NbCoNi2 (space group Amm2) by DFT-r2SCAN => magnetization M 0.00 μB/atom
trigonal Ba₂CuZnO₂Se₂ (space group P3m1, #156) by DFT-r2SCAN => magnetization M 0.10 μB/atom
orthorhombic MnFeAl₂ (space group Cmmm, #65) by DFT-r2SCAN => magnetization M 0.00 μB/atom; vs expt.: MnFeAl2 (alloy, Pm-3m): saturation moment per atom 0.4725 μB (5 K, vibrating sample magnetometry)
monoclinic Rb₃NbF₇ (space group Cm, #8) by DFT-r2SCAN => magnetization M 0.09 μB/atom